Task: estimate the MACE-MPA-0 (machine-learned potential) result for Sc2GeTe [P63/mmc].
Answer: volume per atom 23.4 Å3/atom

Q: What does DFT (r2SCAN) give for SrCaSn$_{2}$Te$_{4}$ [P2/m, monoclinic]?
A: The volume per atom is 34.2 Å3/atom.

Task: estimate the MACE-MPA-0 (machine-learned potential) result for Ba$_{2}$BO$_{3}$Br [P$\bar{3}$m1, trigonal].
Answer: volume per atom 21.7 Å3/atom

Q: What does SevenNet-l3i5 (machine-learned potential) give for MgLa$_{2}$ [Cmcm, orthorhombic] (-0.5% biaxial strain parallel to (001))?
A: The volume per atom is 33.0 Å3/atom.

Task: estimate the rev-vdW-DF2 result for Sc$_{2}$HfC$_{2}$ [Immm, orthorhombic].
Answer: volume per atom 15.1 Å3/atom

Task: estimate the DFT-PBEsol result for Al$_{3}$GaPAs$_{3}$ [R3m, rhombohedral].
Answer: volume per atom 22.2 Å3/atom

Task: estimate the revTPSS result for Fe$_{2}$CoPb [F$\bar{4}$3m, cubic].
Answer: volume per atom 13.5 Å3/atom

Q: What does PET-OMAD-S (machine-learned potential) give for GaAl2Sb3 [C222]?
A: The volume per atom is 28.9 Å3/atom.

Q: What does PET-OMAD-S (machine-learned potential) give for AuAgSb$_{4}$ [P2/m, monoclinic]?
A: The volume per atom is 24.3 Å3/atom.

Task: estimate the mBEEF result for Ta$_{2}$W [I4/mmm, tetragonal].
Answer: volume per atom 16.6 Å3/atom

Q: What does DFT (r2SCAN) give for SrBrI [P4/nmm, tetragonal]?
A: The volume per atom is 35.1 Å3/atom.

Task: estimate the DFT-PBEsol result for NbSi [P2$_{1}$3, cubic].
Answer: volume per atom 15.7 Å3/atom

Q: What does BEEF-vdW give for CdAlGaSe$_{3}$Te [P1, triclinic]?
A: The volume per atom is 29.1 Å3/atom.

Q: What does PET-OMat-S (machine-learned potential) give for Pb$_{3}$STe$_{2}$ [C2/m, monoclinic]?
A: The volume per atom is 32.4 Å3/atom.

Q: What does AM05 give for Zr$_{2}$PdNiCu$_{2}$In$_{2}$ [P$\bar{4}$m2, tetragonal]?
A: The volume per atom is 16.1 Å3/atom.

Q: What does DFT (r2SCAN) give for Al$_{2}$In$_{2}$GaN$_{5}$ [R$\bar{3}$m, rhombohedral]?
A: The volume per atom is 10.2 Å3/atom.

Q: What does hybrid DFT (HSE06) give for MgHgZn$_{2}$Te$_{3}$Se [Cm, monoclinic]?
A: The volume per atom is 30.0 Å3/atom.

Q: What does DFT (LDA) give for SrAl$_{2}$C$_{2}$ [P$\bar{3}$m1, trigonal] (+2.4% biaxial strain parallel to (0001))?
A: The volume per atom is 14.2 Å3/atom.

Task: estimate the DFT (LDA) result for Ti3S2Se4 [P3m1].
Answer: volume per atom 19.0 Å3/atom

Task: estimate the DFT (r2SCAN) result for W2P [I4/mcm].
Answer: volume per atom 14.1 Å3/atom

Q: What does PET-OMat-S (machine-learned potential) give for Ba2TaS2Se2 [I4/mmm]?
A: The volume per atom is 27.7 Å3/atom.

Q: What does PET-OMat-S (machine-learned potential) give for tantalum monoarsenide [I4$_{1}$md, tetragonal]?
A: The volume per atom is 17.6 Å3/atom.

Q: What does DFT-PBEsol give for Cs$_{2}$AuAs [Cmcm, orthorhombic] (-1.5% biaxial strain parallel to (001))?
A: The volume per atom is 34.6 Å3/atom.

Q: What does DFT-PBEsol give for TaMo$_{7}$ [Cmmm, orthorhombic]?
A: The volume per atom is 15.6 Å3/atom.

Task: estimate the hybrid DFT (HSE06) result for AuCuBr$_{6}$ [R$\bar{3}$, rhombohedral].
Answer: volume per atom 27.4 Å3/atom

Q: What does HISS give for TiRuFeGe [F$\bar{4}$3m, cubic] (-1.5% [001] uniaxial strain)?
A: The volume per atom is 12.5 Å3/atom.

Task: estimate the DFT (r2SCAN) result for Cd3STe2 [Imm2].
Answer: volume per atom 31.6 Å3/atom

Q: What does PET-MAD-S 1.6 (machine-learned potential) give for MgCd$_{3}$SeTe$_{3}$ [P3m1, trigonal] (+0.75% [11$\bar{2}$0] uniaxial strain)?
A: The volume per atom is 33.3 Å3/atom.

Q: What does DFT (r2SCAN) give for ScAl$_{5}$N$_{6}$ [P3m1, trigonal]?
A: The volume per atom is 11.0 Å3/atom.

Task: estimate the DFT-PBEsol result for InS [Pnnm] (-0.8% biaxial strain in the (001) plane) (remark: doubtful: it relaxed to a cell whose proportions differ from the given one's by over 8%).
Answer: volume per atom 22.7 Å3/atom
In the lab, unstrained InS (Pnnm) shows a volume of 23.29 Å³/atom (diffraction).

Task: estimate the DFT-PBEsol result for Pb$_{2}$GeSn [P$\bar{4}$m2, tetragonal].
Answer: volume per atom 34.8 Å3/atom

Q: What does PET-OMat-S (machine-learned potential) give for InGa$_{3}$P$_{4}$ [Pmm2, orthorhombic]?
A: The volume per atom is 22.2 Å3/atom.